SrZrO3 in Pnma
functional: G0W0@r2SCAN
quasi-particle gap from single-shot GW: 5.93 eV

zirconium vanadium nickel phosphide (Zr4VNi4P4) in I4/m, tetragonal
functional: r²SCAN
calculated electronic band gap: 0.00 eV

cadmium zinc ruthenium selenide (Cd3Zn12RuSe16) in I-42m, tetragonal
functional: HSE
calculated electronic band gap: 1.16 eV

Pt4Te3I4 in P-1, triclinic
functional: HSE06+D3
calculated direct band gap: 1.12 eV
calculated SOC-corrected band gap: 0.92 eV
theoretical density: 8.86 g/cc
E_hull (compound itself excluded from the hull): 69 meV per atom

barium indium arsenide (Ba2In5As5) in Pnma, orthorhombic
functional: r2SCAN+rVV10
equilibrium crystal shape (ECS) elongation: 1.12
flatness of the equilibrium crystal shape: 1.02
dominant facet family's share of the equilibrium crystal shape (ECS) area: 39 %
surface energy weighted by Wulff facet area fractions: 0.651 J m⁻²
5 nm particle formation energy: -0.586 eV/atom
equilibrium morphology sphericity: 0.92

C15 ZrMo2(110) surface
functional: r²SCAN
surface formation energy: 2.80 J m⁻²

Sc5HfO2N4 in C2/m, monoclinic
functional: r²SCAN
ΔEf: -2.56 eV/atom

zirconium iron silicide (Zr3FeSi3) in C2/m, monoclinic
functional: r²SCAN
average volume per atom: 16.7 Å³ per atom

barium platinum antimonide (Ba2PtSb2) in C2/m, monoclinic, (20-1)-oriented surface
functional: r2SCAN+rVV10
surface formation energy: 0.58 J m⁻²

barium strontium zirconium oxide (BaSrZr2O6) in Cmmm, orthorhombic
functional: r²SCAN
net magnetic moment μ: 0.00 Bohr magnetons per atom

ordered Hf0.875Ti0.125O2 in P1, triclinic, neutral Hf vacancy defect (Vac_Hf)
functional: r²SCAN
change in net magnetic moment per vacancy: 0.00 μB

Mg2CdTeO6 in R3, rhombohedral
functional: r²SCAN
calculated electronic band gap: 2.70 eV

iron aluminum silicide (Fe3AlSi2) in P4/mmm, tetragonal, (111)-oriented surface, spin-restricted
functional: r²SCAN
surface formation energy: 2.80 J m⁻²

Sr8Pa3IrF44 in P1
functional: r²SCAN
rigidity modulus: 16 GPa
E: 39 GPa

ordered GaSb0.25P0.75 in Amm2, orthorhombic
functional: HSE
calculated electronic band gap: 0.86 eV

cesium cadmium gold sulfide (CsCdAuS2) in Cmme, orthorhombic
functional: r²SCAN
average volume per atom: 28.8 Å³ per atom
experimental value: volume = 27.93 Å³/atom (diffraction)

olivine-type Mg2SiSe4
functional: r²SCAN
shallow-donor binding energy in the hydrogenic effective-mass approximation: 81.6 meV
donor Bohr radius: 8.7 Å
static dielectric constant for point-charge screening: 10.1

iridium silicide (Ir3Si5) in P21/c, monoclinic, Li at an interstitial site (Li_i)
functional: the study of a defect (r2SCAN, against HSE06's band edges)
ΔEf of the defect at midgap under optimal growth conditions for its formation: 0.26 eV
interstitial E_f at EF = Eg/2 (elemental chemical potential): -0.27 eV

platinum zinc germanide (PtZnGe) in F-43m, cubic, (110)-oriented surface
functional: r²SCAN
E_vac − EF: 4.62 eV

intermetallic Hf6Al7 in R-3m, rhombohedral
functional: r²SCAN
rigidity modulus: 97 GPa
E: 232 GPa

titanium niobium oxide (Ti2NbO6) in P-31m, trigonal, (10-11)-oriented surface
functional: r²SCAN
r2SCAN molecular adsorption energy of CH4: -0.15 eV

intermetallic Sc2Mg2Ag(001) surface in I4/mmm, tetragonal
functional: r²SCAN
surface formation energy: 0.84 J m⁻²

zirconium tin oxide (Zr5Sn3O) in P63/mcm, hexagonal, (0001)-oriented surface
functional: r²SCAN
E_vac − EF: 3.32 eV

Ag(C5H5N)(SCN) in P212121, orthorhombic
functional: r2SCAN+D4
net magnetic moment μ: 0.00 Bohr magnetons per atom

zinc chromium oxide (ZnCr2O4) in Fd-3m, cubic
functional: r2SCAN+U
calculated direct band gap: 3.09 eV

neodymium iridium silicide (NdIrSi3) in I4mm, tetragonal, (100)-oriented surface
functional: r²SCAN
surface formation energy: 1.30 J m⁻²

tetragonal Zn2TiO4, start: r²SCAN
functional: GW (G0W0@r2SCAN)
calculated electronic band gap: 4.62 eV
experimental value: Zn2TiO4 (cubic inverse spinel, Fd-3m): optical gap = 3.56 eV (direct Tauc plot, phase assigned within multiphase powder, diffuse reflectance Tauc plot)

zinc-blende LiF
functional: r2SCAN's harmonic phonons
zero-point renormalization of the band gap at fixed lattice parameters (r2SCAN phonons): -977 meV
fixed-cell band-gap renormalisation at room temperature using r2SCAN phonons: -1229 meV

Ca2MnSi2O7 in P-421m, tetragonal
functional: HSE
ΔEf: -2.91 eV/atom

rubidium hafnium selenide (RbHf2Se6) in Immm, orthorhombic
functional: r²SCAN
net magnetic moment μ: 0.00 Bohr magnetons per atom

scandium tin oxide (Sc3SnO) in P4/mbm, tetragonal
functional: r2SCAN+rVV10
ΔEf: -1.68 eV/atom

KMgBO3 in P213, cubic
functional: r²SCAN
net magnetic moment μ: 0.00 Bohr magnetons per atom